DFT results

compound; space group; functional; calculated band gap [eV]; measured
CdZnSSe; #160; rev-vdW-DF2; 0.96; Cd0.5Zn0.5S0.5Se0.5 (wurtzite, P63mc): band gap = 2.45 eV (film, 300 K, optical transmission)